Calculated properties

According to PET-OMat-S (machine-learned potential), InAl₂Co₄Ge [Pmmm] has an E_form of -0.25 eV atom⁻¹.

According to r2SCAN, Lu₂OSeF₂ [R3̄m] ((112̄0) plane strained biaxially by -1%) has an E_strained − E_unstrained of 1.972 meV/atom and a mean in-plane stress (negative in compression) of -2.196 GPa.

At the OFR2 level, Mo₃TaTi₂ [Cmmm] (ε_[100] = -1%, uniaxial) shows a volume of 15.8 Å³ per atom.

At the PBEsol level, ordered GeAs₀.₂₅P₀.₇₅ [I4mm] (at 9 gigapascals) shows a N(E) within ~0.2 eV of EF of 0.202 states/eV per atom.

According to rVV10, In₂GeCl₂Br₂ [Immm] (remark: without LO-TO splitting) has a highest phonon wavenumber at q = 0 (without LO–TO splitting) of 206 cm⁻¹.

At the rev-vdW-DF2 level, A15 PdV₃ shows a volume of 13.6 Å³ per atom. In the lab, it shows a volume of 13.96 Å³/atom (diffraction).

At the HSE06 level, cubic calcium metasilicate perovskite [Pm3̄m] ((110) plane strained biaxially by +4.5%) shows a calculated lowest direct bandgap of 5.393 eV, an E_strained − E_unstrained of 58.70 meV/atom and a mean in-plane stress (negative in compression) of 21.25 GPa.

At the PET-OMat-S+D3(BJ) (machine-learned potential) level, Ba3SeO6 [R-3] shows a lowest zone-center optical phonon frequency (negative if imaginary) of 68.84 cm⁻¹, an average κL at 300 K of 0.967 W/(m·K), a κL (⊥ c, 300 K) of 0.989 W/(m·K), a lattice thermal conductivity κL along c at 300 K of 0.925 W/(m·K) and an average κL at 300 K (isotopically pure) of 0.971 W/(m·K).

At the vdW-DF2 level, L12 SnPd₃ [Pm3̄m] ((001) plane strained biaxially by +3.6%) (remark: without LO-TO splitting) shows a highest phonon wavenumber at q = 0 (without LO–TO splitting) of 154 cm⁻¹.

At the rVV10 level, PtWS₃Te [P3m1] shows a lowest zone-center optical phonon frequency (negative if imaginary) of 23.22 cm⁻¹.

At the LAK level, CdNa₂Cl₄ [Cmmm] shows a volume of 24.3 Å³ per atom.

At the MACE-MPA-0 (machine-learned potential) level, MgCaPH [R3̄m] shows a volume of 18.6 Å³ per atom.